Calculated properties

Formula	Symmetry	Functional	Remark	Highest Γ-point phonon frequency [cm⁻¹]	experiment
zinc-blende gallium antimonide	F-43m, cubic	r2SCANh	without LO-TO splitting	227	highest zone-centre phonon 225.6 cm⁻¹ (zinc blende, Raman scattering)
gahnite (zinc aluminate)	-	DFT (PBE)	without LO-TO splitting	737	highest zone-centre phonon 758 cm⁻¹ (single crystal, Raman)
rutile magnesium fluoride	-	MS2	without LO-TO splitting	516	highest zone-centre phonon 515 cm⁻¹ (polarized Raman scattering at room temperature)
olivine-type lithium nickel phosphate	-	BEEF-vdW	without LO-TO splitting	1073	-
B1 chromium nitride	-	r2SCAN-L	without LO-TO splitting	365	CrN (Fm-3m): highest zone-centre phonon 403 cm⁻¹ (film, 300 K, far-infrared ellipsometry)
β-manganese sulfide	-	HSE06+D3	without LO-TO splitting	301	MnS (rock salt, Fm-3m): highest zone-centre phonon 185 cm⁻¹ (infrared reflectance)
diamond-cubic germanium	-	SCAN	without LO-TO splitting	298	highest zone-centre phonon 300.5 cm⁻¹ (diamond cubic, 300 K, micro-Raman spectroscopy)
rock-salt lithium bromide	Fm-3m, cubic	DFT (PBEsol)	without LO-TO splitting	179	LiBr (Fm-3m): highest zone-centre phonon 171 cm⁻¹ (film, 295 K, far-infrared transmission minimum)
potassium chromate (K2CrO4)	Pnma, orthorhombic	PET-OMAD, harmonic, on a structure that the potential relaxed and DFT didn't	without LO-TO splitting	952	-
scheelite-type lead molybdate	-	rVV10	without LO-TO splitting	836	highest zone-centre phonon 876 cm⁻¹ (tetragonal wulfenite, powder, Raman spectroscopy)
ilmenite cobalt titanate	-	PET-OMat, harmonic, on a structure that the potential relaxed and DFT didn't	without LO-TO splitting	668	highest zone-centre phonon 695 cm⁻¹ (powder, Raman spectroscopy)
sulvanite (VCu3S4)	-	DFT (LDA)	without LO-TO splitting	460	-